Computed values

| Formula | Space group | System | Functional | Remark | Result | experiment |
|---|---|---|---|---|---|---|
| MgSc2Si2O8 | P-3c1 | - | MACE-MPA-0 (machine-learned potential) | - | energy of formation -3.2 eV/atom | - |
| tetragonal ZnPbO$_{2}$ | P4mm, No. 99 | keeping the SnZnO$_{2}$ lattice | HSE03 | - | computed band gap 2.1 eV | - |
| wurtzite BAs | - | under biaxial strain of -1.2% in the (0001) plane | r2SCAN meta-GGA | - | energy relative to the unstrained cell 5.214 meV/atom; mean in-plane stress, positive in tension -5.080 GPa | - |
| monoclinic SiGe$_{5}$P$_{8}$ | Pm, No. 6 | - | DFT (PBEsol) | - | volume 22 Å³/atom | - |
| monoclinic Al$_{2}$Ga$_{2}$GeO$_{8}$ | C2/m, No. 12 | -2.4% uniaxial strain parallel to [001] | MACE-MPA-0+D3(BJ) (machine-learned potential) | - | volume 11 Å³/atom | - |
| trigonal Si$_{3}$Ge$_{2}$Sn | P3m1, No. 156 | under biaxial strain of +1.2% in the (10$\bar{1}$0) plane | DFT (PBEsol) | - | volume 23 Å³/atom | - |
| cubic Pd | Fm$\bar{3}$m, No. 225 | - | DFT (PBEsol) | - | elastic constant C44 77.15 GPa; Poisson's ratio (Hill average) 0.381; longitudinal speed of sound in a polycrystal 4.767 km/s; transverse speed of sound in a polycrystal 2.090 km/s; elastic Debye temperature 287.9 K | C44 71.2 GPa (fcc, 0 K), Poisson's ratio 0.39 (fcc, 298 K, annealed), longitudinal speed of sound 4540 m/s (fcc, 293 K), transverse speed of sound 1900 m/s (fcc), Debye temperature 274 K (compiled low-temperature limit) |
| NbSn2SSe5 | - | sheet, +1% biaxial strain in its plane | DFT (PBE) | - | density of states within about 0.2 eV of the Fermi level 0.223 states/eV per atom; energy relative to the unstrained cell 1.598 meV/atom; mean in-plane stress, positive in tension 0.666 N/m | - |
| orthorhombic TaNbN$_{2}$ | Pmm2, No. 25 | - | PET-MAD-S 1.6 (machine-learned potential) | - | volume 11 Å³/atom | - |
| TaTiW2 | Pmmm | - | EAM (force field) | - | volume 17 Å³/atom | - |
| Ga3AlB2N6 | Amm2 | - | rev-vdW-DF2 | - | longest distance from Al to its first shell of neighbours 1.791 Å | - |
| orthorhombic Ti$_{2}$ZrBa$_{3}$O$_{9}$ | Amm2, No. 38 | - | r2SCAN+D3(BJ)-ATM | doubtful: the result may have an error that comes from the set-up or the analysis | mean electron mass 0.75 m_e | - |